Computed values

According to r2SCANh, PrNi (space group Cmcm) has a cell parameter a of 3.770 Å, a cell parameter along the b axis of 10.745 Å and a lattice parameter c of 4.379 Å. Experimentally, PrNi (Cmcm) has a = 3.831, b = 10.543, c = 4.369 Å (diffraction, on the paper's own axes).